DFT results

DFT-LDA gives Al8NiTi2 [P4/mmm, tetragonal] a theoretical energy band gap of 0.00 eV.
HSE06 hybrid DFT gives SrSe2 [C2/c] a theoretical energy band gap of 1.51 eV.
BLYP predicts that Ag2BaS4V [I222, orthorhombic] has a theoretical energy band gap of 0.00 eV.
HISS predicts that Cd2I6Mn [P-31m, trigonal] (on the lattice of Ca2MnI6) has a theoretical energy band gap of 3.57 eV.
r2SCAN meta-GGA predicts that RuAl [P4/mmm] has a theoretical energy band gap of 0.00 eV. When RuAl (Pm-3m) is measured, the band gap is 0 eV (metallic, no gap).
DFT (PBEsol) gives NbO6Sr2Ti [I4/m, tetragonal] (+3% uniaxial strain along [110], other dimensions held) a theoretical energy band gap of 0.00 eV.
HSE06 hybrid DFT gives Al3CHf6N2 [C2/m, monoclinic] a theoretical energy band gap of 0.00 eV.
DFT-LDA predicts that Co2NbSi2Ta [P-4m2, tetragonal] (+1.5% biaxial strain in the (001) plane) has a theoretical energy band gap of 0.87 eV.